Calculated properties

Within DFT (PBEsol), Ti5Nb5Ge6 [Amm2] (+2.4% uniaxial strain along [100]) is found to have a D(E) averaged from about 0.4 eV below to about 0.4 eV above E_F of 0.749 states/eV per atom, a strain-induced change in total energy of 8.152 meV atom⁻¹ and a σ_uniaxial (tensile > 0) of 6.535 GPa. SnSi4C5 [R3m, rhombohedral] (+2% biaxial strain in the (10-10) plane, other dimensions held) was studied in DFT-LDA (remark: doubtful: the gap is so narrow that the bands may be inverted), where its average electron effective mass equals 0.31 m_e. Within PW91, InAl3C3 [P-6m2] (-0.5% uniaxial strain along [0001]) is found to have a D(E) averaged from about 0.2 eV below to about 0.2 eV above E_F of 0.243 states/eV per atom. Hf3Zr2CN4 [R3m] was studied in PET-OMat-S (machine-learned potential), where its elastic tensor component C44 equals 164.8 GPa, its VRH Poisson's ratio equals 0.251, its longitudinal sound velocity v_l (polycrystalline) equals 6.329 km s⁻¹, its transverse elastic wave velocity in the polycrystal equals 3.650 km s⁻¹ and its Debye characteristic temperature from elastic data equals 526.4 K. WReSe4 [Pm, monoclinic] was studied in PBE+rVV10L, where its calculated band-gap energy equals 0.0 eV. AgAu3Cu2Sn2 [Pm] was studied in PET-MAD-S 1.6 (machine-learned potential), where its wavenumber of the lowest-lying optical phonon at the Brillouin zone centre (negative if imaginary) equals 31.02 cm-1. tetragonal SrZrO3 (-2% uniaxial strain along [110]) was studied in PBE0@PBE, where its calculated E_g^dir equals 6.266 eV. As measured, CoF2 (P42/mnm) has a volume of 11.68 Å³/atom (diffraction). Within PET-OMat-S (machine-learned potential), CoF2 [P4_2/mnm, tetragonal] is found to have a volume per atom of 12 Å³ per atom.